DFT results

Crystal & Symmetry & Case & Functional & Remark & Result & observed \\
\hline
chalcopyrite CdGeP2 & I-42d & - & DFT-r2SCAN & - & bulk elastic modulus 74 GPa & - \\
ZnGa$_{2}$STe$_{2}$Se & P1, No. 1 & (100) biaxial strain, ε = -0.8% & DFT-HSE06 & - & calculated minimum direct energy gap 1.888 eV & - \\
Ti$_{6}$NbMoC$_{4}$ & R3m, No. 160 & - & DFT-r2SCAN & - & average volume per atom 13.1 Å³ per atom & - \\
SrMg$_{2}$Si$_{2}$ & I4/mmm, No. 139 & - & SevenNet-l3i5 (machine-learned potential) & - & polycrystalline shear modulus in the Voigt-Reuss-Hill approximation 21.48 GPa; polycrystalline Young's modulus (Hill) 56.23 GPa; C$_{11}$ 72.45 GPa; C$_{12}$ 27.84 GPa; C$_{13}$ 39.63 GPa; C$_{33}$ 88.12 GPa & - \\
NaGaGeO$_{4}$ & I$\bar{4}$, No. 82 & - & DFT-HSE06 & doubtful: it includes the strain energy of another functional's geometry & formation energy per atom -1.92 eV per atom & - \\
NiAs-type aluminum arsenide & P6$_{3}$/mmc, No. 194 & [0001] axis strained by +2%, remaining dimensions unchanged & BEEF-vdW & - & lowest optical phonon frequency at Γ (imaginary shown as negative) 130.1 cm⁻¹ & - \\
Ca$_{2}$In$_{3}$GaTe$_{8}$ & Pm, No. 6 & - & HSEsol & - & calculated minimum direct energy gap 1.723 eV & - \\
RbPSSe2 & Immm & - & PET-OMAD-S (machine-learned potential) & - & lowest optical phonon frequency at Γ (imaginary shown as negative) 28.21 cm⁻¹ & - \\
MoFe$_{3}$Si$_{2}$ & P4/mmm, No. 123 & +0.8% uniaxial deformation along [001] & DFT-HSE06 & - & N(E) within ~0.2 eV of E$_{F}$ 0.267 states/eV per atom; E$_{strained}$ − E$_{unstrained}$ 0.964 meV atom⁻¹; axial stress under uniaxial loading (tensile positive) 3.521 GPa & - \\
Li2InAlS4 & I-4 & - & r2SCAN+D3(BJ) & - & electron band mass 0.40 m_e & - \\
GaAlO3 & P21/m & on the lattice of ScAlO3 & DFT-r2SCAN & - & calculated minimum direct energy gap 3.401 eV & GaAlO3 (alloy, R-3c): band gap 6.45 eV (film, XPS energy-loss onset) \\
ordered Hf$_{0.75}$Ti$_{0.25}$S$_{2}$ & R$\bar{3}$m, No. 166 & - & PET-OMAD-S (machine-learned potential) & - & polycrystalline shear modulus in the Voigt-Reuss-Hill approximation 29.17 GPa; polycrystalline Young's modulus (Hill) 71.90 GPa; highest Gamma-point phonon wavenumber of the calculated cell 329.2 cm⁻¹; Poisson's ratio (Hill) 0.232; aggregate compressional wave velocity V$_{P}$ 3.907 km/s; transverse elastic wave velocity in the polycrystal 2.307 km/s & - \\